First-principles data

rhombohedral Al5P2As2Sb [R3m]
functional: vdW-DF3-opt2
mean atomic volume: 23.3 Å3/atom

trigonal In3Al3Sb5As [P3m1]
functional: DFT (r2SCAN)
mean atomic volume: 31.1 Å3/atom

cubic MgHe2TiF6 [Fm-3m]
functional: r2SCAN+D3(BJ)
mean atomic volume: 11.4 Å3/atom

4H-Ag [P63/mmc], -1% biaxial strain in the (0001) plane
functional: PET-OMAD-S (machine-learned potential)
mean atomic volume: 16.4 Å3/atom
experiment: unstrained Ag (P63/mmc): volume 18.04 Å³/atom (diffraction)

triclinic IrGeTe4 [P-1]
functional: DFT (PBEsol)
mean atomic volume: 25.2 Å3/atom

C40 chromium disilicide, +4.5% uniaxial deformation along [11-20]
functional: DFT (PBEsol)
mean atomic volume: 11.9 Å3/atom
experiment: unstrained CrSi2 (P6422): volume 12.02 Å³/atom (diffraction)

tetragonal Mg2PbSiSb4 [I-4], biaxial ε_∥ = +0.8%, (001) plane
functional: hybrid DFT (HSE06)
mean atomic volume: 33.2 Å3/atom

3C-aluminium nitride, pressure: 6 GPa
functional: DFT (r2SCAN)
mean atomic volume: 10.1 Å3/atom
experiment: AlN (P63mc) at ambient pressure: volume 10.43 Å³/atom (diffraction)

monoclinic Li2LaLuTe4 [P2/m]
functional: AM05
mean atomic volume: 28.7 Å3/atom

tetragonal PdBr4 [I4_1md]
functional: DFT (LDA)
mean atomic volume: 24.4 Å3/atom

tetragonal LiAlSe2 (lithium aluminum diselenide) [I-42d]
functional: AM05
mean atomic volume: 23.3 Å3/atom

monoclinic HfSnS4 [C2/m]
functional: r2SCAN+D3(BJ)
mean atomic volume: 23.1 Å3/atom

Ca3Ga2Sb4 [C2/c]
functional: hybrid DFT (HSE06)
mean atomic volume: 29.8 Å3/atom

orthorhombic SrCaPt2Cd [Imm2]
functional: DFT (PBEsol)
mean atomic volume: 23.0 Å3/atom

MoNi2 [Cmcm]
functional: r2SCAN+rVV10
mean atomic volume: 11.9 Å3/atom

SnTiSSe3 [P3m1]
functional: rVV10
mean atomic volume: 24.0 Å3/atom

ZrTa2Ge2Si4 [C222]
functional: MACE-MPA-0 (machine-learned potential)
mean atomic volume: 15.6 Å3/atom

orthorhombic BaZnO2 (barium zinc oxide) [Cmcm], biaxial ε_∥ = +3%, (010) plane
functional: PET-OMAD-S (machine-learned potential)
mean atomic volume: 15.8 Å3/atom
experiment: unstrained BaZnO2 (P3121): volume 17.00 Å³/atom (diffraction)

tetragonal KAgGa2S4 [I-42m]
functional: PET-MAD-S 1.6 (machine-learned potential)
mean atomic volume: 23.9 Å3/atom

hexagonal Ba2CuAu [P6_3/mmc]
functional: DFT (LDA)
mean atomic volume: 34.4 Å3/atom

orthorhombic Ba2YAlO5 [Imma]
functional: DFT (PBEsol)
mean atomic volume: 15.8 Å3/atom

CaNiCN [P4/nmm]
functional: vdW-DF3-opt2
mean atomic volume: 11.0 Å3/atom

KTlSr2Br6 [R3]
functional: DFT (PBEsol)
mean atomic volume: 37.6 Å3/atom

orthorhombic Ta2O5 (ditantalum pentoxide) [Pmmn], biaxial ε_∥ = -3%, (001) plane
functional: PET-OMat-S (machine-learned potential)
mean atomic volume: 13.6 Å3/atom
experiment: unstrained Ta2O5 (Pmmm): volume 12.73 Å³/atom (diffraction)

trigonal Nb2Ru [P-3m1], pressure: 4 GPa
functional: hybrid DFT (HSE06)
mean atomic volume: 15.9 Å3/atom

tetragonal CaMgAu2 [P4/mmm]
functional: hybrid DFT (HSE06)
mean atomic volume: 21.0 Å3/atom

monoclinic InGaAlSb3 [Cc]
functional: r2SCAN+D4
mean atomic volume: 30.7 Å3/atom

HfV2N [P4/nmm]
functional: r2SCAN+D3(BJ)
mean atomic volume: 12.6 Å3/atom

hexagonal CaNi3Al2 [P6/mmm], pressure: 4 GPa
functional: DFT (r2SCAN)
mean atomic volume: 14.4 Å3/atom

monoclinic Cd4SSe3 [Pm], biaxial ε_∥ = +1.6%, (001) plane
functional: DFT (PBEsol)
mean atomic volume: 27.6 Å3/atom

tetragonal GaP (gallium monophosphide) [P4_2/mnm]
functional: r2SCAN+D3(BJ)
mean atomic volume: 21.4 Å3/atom
experiment: GaP (F-43m): volume 20.24 Å³/atom (diffraction)

orthorhombic Ba2BiInS5 [Cmc2_1]
functional: GAM
mean atomic volume: 29.2 Å3/atom
experiment: volume 27.36 Å³/atom (293 K, diffraction)